Crystal; Space group; Method; Result; expt.
CaCoF6; Fm-3m, No. 225; r2SCAN+U; calculated min. direct gap 2.21 eV; -
AuIn2; P21/c, No. 14; DFT (PBE); calculated electronic band gap 0.00 eV; AuIn2 (Fm-3m): band gap 0 eV (a metal, no gap)
ordered Ga0.5Al0.5N; R-3m, No. 166; AFQMC on the volume (against r2SCAN); AFQMC volume correction 0.8 %; -
Ta3Ir; Pm-3n, No. 223; r2SCAN meta-GGA; "ρ_calc 17.98 g cm⁻³; energy relative to competing phases -136 meV/atom; atomisation energy per atom 8.29 eV per atom; D(EF) 0.30 per eV per atom"; -
Th6IrZn2; I4/m; DFT (PBE); E_form -0.30 eV per atom; -
LiFe3N; Pm-3m; r2SCAN meta-GGA; volume 11.2 Å3/atom; -
Ca2Co3Fe2O10; C2; r2SCAN meta-GGA; magnetic moment per atom 0.18 μB per atom; -
Rb2AuBi; Cmcm; r2SCAN meta-GGA; E_form -0.52 eV per atom; -
PrGa2; P6/mmm, No. 191; r2SCAN meta-GGA; E_form -0.81 eV per atom; formation enthalpy -207.9 kJ/mol (high-temperature direct synthesis calorimetry)
CeFe5P3; Cmcm, No. 63; DFT (PBE); magnetic moment per atom 0.00 μB per atom; -
GaSeI; Pca21, No. 29; HSE06 hybrid DFT; calculated min. direct gap 2.97 eV; -
Cs4P2O7; C2, No. 5; r2SCAN meta-GGA; magnetic moment per atom 0.00 μB per atom; -